DFT results

When Nb (space group Im-3m) is calculated with DFT (PBE) (remark: doubtful), the B0 is 170 GPa. As measured, it has a bulk modulus of 171 GPa (bcc).

When cubic CaMg4La (space group #216) is calculated with MACE-MPA-0 (machine-learned potential), the B0 is 31 GPa.

When trigonal Mg3P2 (space group #164) is calculated with vdW-DF-C09, the B0 is 63 GPa.

We ran SevenNet-0 (machine-learned potential) on monoclinic WV3Si2Ge2 (space group #6) (remark: doubtful: it relaxed to a cell whose proportions differ from the given one's by over 8%) and found that its B0 is 159 GPa.

When orthorhombic HfSn2GeO8 (space group #35) is calculated with MACE-MPA-0 (machine-learned potential), the B0 is 187 GPa.

When rock salt ScN (space group #225) is calculated with AM05, the B0 is 208 GPa. Measurements on it find a bulk modulus of 221 GPa (powder, synchrotron XRD in a diamond anvil cell to 53.9 GPa).

We ran PET-OMat-S (machine-learned potential) on MgCuSSe (space group Pmm2) and found that its B0 is 60 GPa.

When hexagonal InBeAs (space group #194) is calculated with PET-MAD-S 1.6 (machine-learned potential), the B0 is 38 GPa.